Cl substituting for S in chalcopyrite CuAlS2 (I-42d) (1 in 16) was studied in PBE, where its cell length a equals 5.387 angstrom, its unit-cell parameter c equals 10.57 angstrom, its mean distance between the dopant and its 4 nearest neighbours equals 2.951 angstrom and its atomic volume change ΔΩ/Ω_0 equals 2.072 %.
Within PBEsol, a Pt substitutional on Ni (PtNi) (next to 8 Ni and 4 Si) in Ni6GaSi (P4/mmm, no. 123) (16.7% Pt) is found to have a cell length a of 3.565 angstrom, a unit-cell parameter c of 7.168 angstrom, a mean distance between the dopant and its 12 nearest neighbours of 2.546 angstrom and an atomic volume change ΔΩ/Ω_0 of 6.690 %.
InGaPAs (R3m, no. 160) was studied in PBE, where its cell length a equals 4.141 angstrom and its unit-cell parameter c equals 20.27 angstrom.
Zn substituting for Li in LiCuO (I4/mmm) (1 in 12) was studied in PBE, where its cell length a equals 8.514 angstrom, its unit-cell parameter c equals 3.922 angstrom, its mean distance between the dopant and its 4 nearest neighbours equals 2.350 angstrom and its atomic volume change ΔΩ/Ω_0 equals 1.343 %.
An As substitutional on Te (AsTe) in PbGeSTe (R3m, no. 160) (14.3% As) was studied in r2SCAN, where its cell length a equals 4.137 angstrom, its unit-cell parameter c equals 22.12 angstrom, its mean distance between the dopant and its 3 nearest neighbours equals 2.569 angstrom and its atomic volume change ΔΩ/Ω_0 equals -1.830 %.
Within PBE, Ge3Si3N8 (Cc, no. 9) is found to have a cell length a of 8.079 angstrom, a b of 13.93 angstrom, a unit-cell parameter c of 5.825 angstrom and a lattice parameter β (conventional cell) of 90.63 deg.
Within PBE, a Zr substitutional on Ta (ZrTa) (next to 10 Al and 2 Ta) in Ta3Al5 (Pmmm, no. 47) (under +1.2% of biaxial strain in the (010) plane, 8.33% Zr) is found to have a cell length a of 3.909 angstrom, a b of 4.062 angstrom, a unit-cell parameter c of 8.397 angstrom, a mean distance between the dopant and its 12 nearest neighbours of 2.908 angstrom and an atomic volume change ΔΩ/Ω_0 of 0.614 %.
L10 NiFe (P4/mmm, no. 123) was studied in PBEsol, where its cell length a equals 2.473 angstrom, its unit-cell parameter c equals 3.523 angstrom, its theoretical density equals 8.825 g/cm^3, its average nearest-neighbor distance ⟨d_NN⟩ equals 2.473 angstrom and its shortest interatomic distance d_min equals 2.473 angstrom. In experiments on NiFe (P4/mmm), a = 2.533, c = 3.582 Å (tetrataenite, X-ray diffraction). In experiments on NiFe (tetrataenite, P4/mmm), the density is 8.275 g/cm³ (calculated from cell).
A Sb substitutional on Se (SbSe) in GeSSe (Cc, no. 9) (25% Sb) was studied in PBEsol, where its cell length a equals 7.500 angstrom, its b equals 7.496 angstrom, its unit-cell parameter c equals 6.147 angstrom, its mean distance between the dopant and its 2 nearest neighbours equals 2.714 angstrom and its atomic volume change ΔΩ/Ω_0 equals -3.110 %.
Within PBE, an ultrathin sheet of Bi2Sb2SeTe5 is found to have a cell length a of 4.322 angstrom, a b of 7.502 angstrom and an out-of-plane distance between the outermost atoms of 7.440 angstrom.
An As substitutional on C (AsC) (site 1 of 4) in GeSi3C4 (P3m1, no. 156) (1 in 16) was studied in PBEsol, where its cell length a equals 3.169 angstrom, its unit-cell parameter c equals 10.39 angstrom, its mean distance between the dopant and its 4 nearest neighbours equals 2.242 angstrom and its atomic volume change ΔΩ/Ω_0 equals 4.654 %.
Within PBEsol, Hf3ZrO8 (P-42m, no. 111) is found to have a cell length a of 5.049 angstrom and a unit-cell parameter c of 5.152 angstrom.
Within PBE+D3(BJ), a Sb substitutional on Te (SbTe) (site 2 of 3) in Ga2TeSe (Cm, no. 8) (1 in 9) is found to have a cell length a of 16.44 angstrom, a b of 3.977 angstrom, a unit-cell parameter c of 10.16 angstrom, a mean distance between the dopant and its 3 nearest neighbours of 2.630 angstrom and an atomic volume change ΔΩ/Ω_0 of -1.153 %.
B substituting for C (site 3 of 3) in ZrTa5C6 (P-3m1) (4.17% B) was studied in PBEsol, where its cell length a equals 3.170 angstrom, its unit-cell parameter c equals 15.53 angstrom, its mean distance between the dopant and its 6 nearest neighbours equals 2.247 angstrom and its atomic volume change ΔΩ/Ω_0 equals 0.338 %.
Within r2SCAN, a F substitutional on O (FO) (site 3 of 4) in Sn3GeO8 (Pmmm, no. 47) (1 in 16) is found to have a cell length a of 3.178 angstrom, a b of 6.614 angstrom, a unit-cell parameter c of 6.756 angstrom, a mean distance between the dopant and its 3 nearest neighbours of 2.173 angstrom and an atomic volume change ΔΩ/Ω_0 of 3.151 %.
LaMnSi (P4/nmm, no. 129) was studied in PBE, where its cell length a equals 4.009 angstrom and its unit-cell parameter c equals 7.801 angstrom. When it is measured, a = 4.181 Å.
Within PBEsol, In2Al5AsSb6 (Cm, no. 8) is found to have a cell length a of 19.03 angstrom, a b of 4.379 angstrom, a unit-cell parameter c of 10.69 angstrom, a theoretical density of 4.697 g/cm^3, an average nearest-neighbor distance ⟨d_NN⟩ of 2.632 angstrom and a lattice parameter β (conventional cell) of 111.8 deg.
Within r2SCAN, matteuccite (NaH3SO5) is found to have a cell length a of 7.777 angstrom, a b of 7.725 angstrom, a unit-cell parameter c of 7.970 angstrom, a theoretical density of 2.153 g/cm^3, an average nearest-neighbor distance ⟨d_NN⟩ of 1.309 angstrom and a lattice parameter β (conventional cell) of 117.2 deg. As measured, NaH3SO5 (Cc) has a = 7.799, b = 7.79, c = 8.23 Å (on the paper's own axes) and a density of 2103 kg/m³ (287 K).
A N substitutional on O (NO) (site 6 of 6) in HfWO5 (Pmm2, no. 25) (10% N) was studied in PBEsol, where its cell length a equals 3.833 angstrom, its b equals 13.38 angstrom, its mean distance between the dopant and its 2 nearest neighbours equals 2.018 angstrom and its atomic volume change ΔΩ/Ω_0 equals 2.092 %.
Ge substituting for P (next to 1 Al and 3 In) in In2AlP3 (P3m1) (1 in 12) was studied in PBE, where its cell length a equals 4.102 angstrom, its unit-cell parameter c equals 10.21 angstrom, its mean distance between the dopant and its 4 nearest neighbours equals 2.574 angstrom and its atomic volume change ΔΩ/Ω_0 equals 1.086 %.
Within LDA, SnHfN2 (Ima2, no. 46) is found to have a cell length a of 5.924 angstrom, a b of 7.922 angstrom, a unit-cell parameter c of 5.515 angstrom, a theoretical density of 8.347 g/cm^3, an average nearest-neighbor distance ⟨d_NN⟩ of 2.064 angstrom and a mean interatomic distance between hafnium and its 4 nearest neighbouring atoms of 2.037 angstrom.
An In substitutional on Zn (InZn) in Li2ZnGe (F-43m, no. 216) (1 in 8) was studied in PBEsol, where its cell length a equals 6.179 angstrom, its mean distance between the dopant and its 8 nearest neighbours equals 2.795 angstrom and its atomic volume change ΔΩ/Ω_0 equals 4.137 %.
MoFeP (Pnma) was studied in PBEsol, where its cell length a equals 5.842 angstrom, its b equals 3.638 angstrom, its unit-cell parameter c equals 6.660 angstrom, its theoretical density equals 8.577 g/cm^3, its average nearest-neighbor distance ⟨d_NN⟩ equals 2.273 angstrom and its shortest interatomic distance d_min equals 2.200 angstrom.
Within r2SCAN, Cd3AgHg11Te15 (C2, no. 5) is found to have a cell length a of 6.552 angstrom, a b of 32.75 angstrom and a unit-cell parameter c of 10.34 angstrom.